Q: What does r2SCAN meta-GGA give for MgAs₂ (I4₁22) (external pressure of 3 GPa)?
A: The minimum optical phonon frequency ω_min at the Γ point (imaginary modes negative) is 82.38 1/cm, the average κ_L at 300 K is 6.025 W/m-K, the 300 K lattice thermal conductivity (LTC) transverse to the c axis is 5.113 W/m-K, the c-axis phonon thermal conductivity κ_ph at T = 300 K is 7.849 W/m-K and the κ_l,avg (300 K, no isotope scattering) is 6.067 W/m-K.

Q: What does PET-OMat-S+D3(BJ) (machine-learned potential) give for Cd₂ZnSeTe₂ (I4̄m2)?
A: The minimum optical phonon frequency ω_min at the Γ point (imaginary modes negative) is 35.58 1/cm.

Task: estimate the HSE06 hybrid DFT result for TaWPd₂ (P4mm).
Answer: N(E) within ~0.2 eV of E_F 0.862 states/eV per atom and avg. Fermi velocity v_F 3.052 10⁵ m/s

Q: What does PET-OMat-S (machine-learned potential) give for TiIrGeSi (P4mm)?
A: The E_f is -0.38 eV/atom.

Q: What does r2SCAN+rVV10+SOC give for K₂PdPt₂Te₄ (Fmmm)?
A: The m_e* is 0.26 m₀.

Task: estimate the HSE06 hybrid DFT result for SnZrBr6 (R-3) (remark: without LO-TO splitting).
Answer: top zone-centre optical mode 200 1/cm

Task: estimate the r2SCAN meta-GGA result for In₂GaAlSe₄ (C2).
Answer: minimum optical phonon frequency ω_min at the Γ point (imaginary modes negative) 23.10 1/cm, relative permittivity ε_r (electronic contribution, averaged over directions) 8.514 and isotropically averaged refractive index n(λ → ∞) 2.918

Task: estimate the HSE06 hybrid DFT result for AgLi₄NBr₂ (R3̄m).
Answer: C13 24.83 GPa, C33 72.14 GPa, C44 13.76 GPa, isotropic Poisson ratio (VRH) 0.316, isotropic aggregate V_P 3.957 km/s and polycrystalline shear wave velocity 2.051 km/s

Q: What does PET-OMat-S (machine-learned potential) give for Na₆S₂Se (I4/mmm) (remark: without LO-TO splitting)?
A: The top zone-centre optical mode is 248 1/cm.

Task: estimate the r2SCANh result for Pb₃S₂Se (C2/c).
Answer: calculated direct gap E_g,dir 1.052 eV

Q: What does GFN1-xTB (tight binding) give for GeSi3 (I-42d) (+1.5% uniaxial strain along [100])?
A: The calculated VBM–CBM gap is 0.32 eV.

Task: estimate the r2SCAN meta-GGA result for hexagonal diamond Si (P63/mmc) (-2% biaxial strain in the (11-20) plane) (remark: without LO-TO splitting).
Answer: top zone-centre optical mode 533 1/cm
As measured, unstrained Si (4-layer polytype, P63/mmc) has a highest zone-centre phonon of 516 cm⁻¹ (powder, Raman at room temperature).